Simulation summary

VMnFeMg (space group P4/nmm)
functional: LDA
remark: doubtful
density of states within about 0.4 eV of the Fermi energy: 1.166 states/eV per atom
spin polarization around the Fermi energy: -33.34 %
max. atomic spin moment m_s: 2.444 μ_B

Al5InP5Sb (space group Cm)
functional: GW (G0W0@HSE06)
computed E_g: 1.69 eV

As2O3 (space group R3m), -1% [1-100] uniaxial strain
functional: rVV10
remark: doubtful: it relaxed to a cell whose proportions differ from the given one's by over 8%
CBM effective mass: 0.43 m0

Ag2Pt4Se3S3 (space group P3m1)
functional: HSE06
computed E_g: 0.77 eV

GaCoSrO6 (space group P312)
functional: PBEsol
remark: doubtful: two programs disagree under PBEsol
density of states within about 0.4 eV of the Fermi energy: 0.587 states/eV per atom
spin polarization around the Fermi energy: -86.68 %

W5Ag3 (space group Cmm2)
functional: HSE06
density of states within about 0.2 eV of the Fermi energy: 0.452 states/eV per atom

WZrCaO6 (space group P312)
functional: PBEsol
remark: doubtful
hole conductivity effective mass (directional harmonic mean): 3.947 m0

ZnCd2Se2Te (space group P3m1)
functional: WC
remark: doubtful: it includes the strain energy of another functional's geometry
heat of formation: -0.43 eV/atom

CoCuBi (space group F-43m)
functional: PET-OMat-S (machine-learned potential)
average volume per atom: 19.1 Å³ per atom

PbCaC2O6 (space group R-3)
functional: HSE06+BSE
median optical transition energy E_med: 7.722 eV

AlOBr (space group Pmmn)
functional: r2SCAN+D3(BJ)
CBM effective mass: 0.33 m0

Lu2Ba2Se5 (space group Ima2)
functional: SevenNet-0 (machine-learned potential)
average volume per atom: 33.7 Å³ per atom

ScMn2Ga4 (space group I4/mmm)
functional: PBEsol
bulk modulus K: 118 GPa

Mo5Hf (space group Cmmm)
functional: HSE06
density of states within about 0.2 eV of the Fermi energy: 0.373 states/eV per atom
arithmetic mean of the Voigt and Reuss shear moduli: 111.1 GPa
aggregate Young's modulus Y (VRH): 289.4 GPa
VRH Poisson's ratio: 0.303
v_L (polycrystal): 5.899 km s⁻¹
transverse elastic wave velocity in the polycrystal: 3.138 km s⁻¹

Zn2Au9 (space group C2/m)
functional: MACE-MPA-0 (machine-learned potential)
bulk modulus K: 123 GPa

Pt5Ag3 (space group Amm2), -1% biaxial strain in the (001) plane
functional: HSE06
density of states within about 0.2 eV of the Fermi energy: 0.561 states/eV per atom

GdNdO2 (space group R-3m)
functional: PBEsol+SOC
density of states within about 0.2 eV of the Fermi energy: 1.659 states/eV per atom
max. atomic spin moment m_s: 6.692 μ_B
maximum magnitude of the site-projected orbital moment: 2.133 μ_B

C10H4N4S4 (space group P21/c), under an applied pressure of 2 GPa
functional: rVV10
remark: doubtful
hole conductivity effective mass (directional harmonic mean): 0.958 m0

Bi2AuAgSr2 (space group P-4m2), -1% [100] uniaxial strain
functional: r²SCAN
computed E_g: 0.00 eV

CrLiKO4 (space group I-4)
functional: HSE06
CBM effective mass: 3.96 m0

Ga2MgSe2S2 (space group C2)
functional: r²SCAN
calculated density: 3.881 g cm⁻³
average nearest-neighbor distance: 2.354 Å
a: 12.70 Å
lattice parameter b: 5.303 Å
length of lattice vector c: 5.363 Å
interaxial angle β in the conventional cell: 113.9 degrees

GaTa2C MAX phase (space group P63/mmc), biaxially strained by +2% in the (0001) plane, cell otherwise fixed
functional: r²SCAN
density of states within about 0.2 eV of the Fermi energy: 0.400 states/eV per atom
strain energy per atom: 15.41 meV/atom
average in-plane stress (tensile positive): 8.224 GPa

NiPtTi2Si2 (space group R3m), +2.4% [11-20] uniaxial strain
functional: PBEsol
median optical transition energy E_med: 2.626 eV
strain energy per atom: 5.688 meV/atom
stress along the uniaxial loading direction (positive for tension): 5.145 GPa

SiNH6F (space group R3m), under an applied pressure of 2 GPa
functional: B3PW91
energy at which optical absorption first reaches 10 per micrometre: 8.493 eV
optical reflectivity at a wavelength of 589 nm: 4.681 %
RI at 589 nm: 1.552
Im(ñ) at 589 nm: 0.000
RI at 193 nm: 1.717
Im(ñ) at 193 nm: 0.000

Al3In2AsSb4 (space group Cm), using the Ga2Al3AsSb4 cell parameters
functional: TPSSh
computed minimum direct band gap: 1.512 eV

Ni7Nb (space group Fm-3m)
functional: PBEsol+SOC
remark: doubtful
total magnetic moment per atom: 0.02 μB per atom

Sc4CoCu2Ga (space group R-3m)
functional: SG4
density of states within about 0.2 eV of the Fermi energy: 0.642 states/eV per atom

Ag2SiO3 (space group P212121), -0.8% [010] uniaxial strain
functional: PBEsol
CBM effective mass: 0.58 m0

Nb2Ru3Sn2 (space group R3m), +1.5% shear strain between [1-100] and [11-20]
functional: r²SCAN
computed minimum direct band gap: 0.875 eV

Cr2B3 (space group Cmcm), +1% [010] uniaxial strain
functional: r²SCAN
a: 2.906 Å
lattice parameter b: 18.29 Å
length of lattice vector c: 2.930 Å
calculated density: 5.818 g cm⁻³
average nearest-neighbor distance: 1.911 Å
shortest B–neighbor distance in the first coordination shell: 1.704 Å
experiment: Cr2B3 (Cmcm): a = 3.018, b = 18.13, c = 2.951 Å (powder, X-ray diffraction, on the paper's own axes); unstrained Cr2B3 (orthorhombic, Cmcm): density = 5.6 g/cm³

AlGa2In4P7 (space group R3m), +0.5% [1-100] uniaxial strain
functional: GFN1-xTB (tight binding)
strain energy per atom: 0.143 meV/atom
stress along the uniaxial loading direction (positive for tension): 0.391 GPa

SnSc8Si3N2 (space group Amm2)
functional: PBEsol
density of states within about 0.4 eV of the Fermi energy: 0.640 states/eV per atom